When a (20-25)-oriented surface of rhombohedral praseodymium rhodium germanide (Pr2Rh3Ge) (R-3m) is calculated with DFT-r2SCAN, the work function φ is 3.35 eV.
We ran r2SCAN+rVV10 on a (1 -1 0)-oriented surface of triclinic calcium titanium oxide (Ca4Ti4O11) (P1) and found that its γ_surf is 1.37 J/m2.
We ran DFT-r2SCAN on rhombohedral Al3O3N (R-3m) and found that its volume is 9.1 Å³/atom.
We ran r2SCAN with independent particles and HSE06's gap, at 589 nm on monoclinic tetraboron carbide (Cm) (gap: HSE06, wavelength: 589, thickness: 500) and found that its index of refraction at λ = 589 nm (if hν is below the direct bandgap) is 2.66 and its birefringence at 589 nm (if below the direct band gap) is 0.056.
When orthorhombic intermetallic Tb3Pt4Ga4 (Immm) is calculated with DFT-r2SCAN, the shear elastic modulus is 31 GPa and the Young's modulus E is 87 GPa.
We ran DFT-r2SCAN on a (1 0 0)-oriented tetragonal YAg16Ga7B8S32 surface (I-4) (remark: perhaps lowered by a distortion) and found that its γ_surf is 0.72 J/m2.
When Cs10Mo6N15 (R-3c) is calculated with DFT-r2SCAN, the enthalpy of formation is -0.60 eV per atom.
When orthorhombic intermetallic Hf2Zn3Al3 (Pmmm) is calculated with DFT-r2SCAN, the volume is 16.2 Å³/atom.
When v_Ga^0 in tetragonal intermetallic CaPtGa5 (P4/mmm) (Ga-rich) is calculated with DFT-r2SCAN, the formation enthalpy is 0.60 eV.
We ran r2SCANh on trigonal lutetium copper telluride (LuCuTe2) (P3m1) and found that its net spin moment is 0.00 μB per atom.
When Fe5CoGa2 (P-4m2) is calculated with DFT-r2SCAN, the net spin moment is 1.77 μB per atom.
When the (001) surface of BaAu2P4 (Fddd) is calculated with DFT-r2SCAN, the γ_surf is 0.45 J/m2.
In experiments on In2S3 (I41/amd), the bulk modulus is 57 GPa (powder, 300 K, synchrotron X-ray diffraction in a diamond anvil cell). When tetragonal diindium trisulfide (I41md) is calculated with r2SCAN+rVV10, the incompressibility is 21 GPa.
When a (1 3 -3)-oriented surface of monoclinic magnesium cadmium telluride (MgCd2Te3) (Cc) is calculated with DFT-r2SCAN, the γ_surf is 0.31 J/m2.
We ran DFT-r2SCAN on tetragonal AuSbN2 (I-42d) and found that its enthalpy of formation is 0.89 eV per atom.
We ran DFT-HSE06 on thenardite-type cadmium orthosilicate and found that its calculated E_g^dir is 3.32 eV.
When Ca3Mg4Ga4 (Immm) is calculated with DFT-r2SCAN, the calculated band-gap energy is 0.00 eV.
When v_Cu^0 in stannite-type CZGeS is calculated with DFT-r2SCAN, the vacancy-induced change in total magnetic moment is 0.00 μ_B.
When Pd5SbSe (P4/mmm) is calculated with DFT-r2SCAN, the incompressibility is 137 GPa.
We ran DFT-r2SCAN on rhombohedral SrGe(BO3)2 (R-3) and found that its net spin moment is 0.00 μB per atom.
When Hf7Ge(CN2)16 (C2) is calculated with r2SCANh, the enthalpy of formation is -0.52 eV per atom.
We ran r2SCAN+rVV10 on tetragonal titanium nitride (Ti4N5) (I4/m) and found that its crystallographic density D_x is 4.77 g cm⁻³, its energy above the convex hull of competing phases is 45 meV/atom, its cohesive energy E_c is 6.65 eV per atom and its electronic DOS g(E_F) is 0.22 per eV per atom.
When orthorhombic calcium copper oxide (Ca3Cu2O5) (Immm) is calculated with r2SCAN+rVV10, the degree of elongation of the equilibrium particle shape is 1, the Wulff shape flatness is 1.13, the percentage area of the main crystallographic form in the equilibrium habit is 33 %, the area-weighted mean surface energy from the Wulff construction is 1.288 J/m2, the E_form (5 nm NP) is -2.177 eV per atom and the ECS sphericity is 0.90.
When Mg_Ga in monoclinic gallium sesquioxide is calculated with r2SCAN, against HSE06's band edges, the acceptor transition level relative to the valence band maximum is 1.28 eV, the deepest defect level measured from the nearest band edge is 1.28 eV, the defect luminescence band maximum is 1.79 eV and the classical energy barrier to non-radiative capture at the defect is 0.72 eV.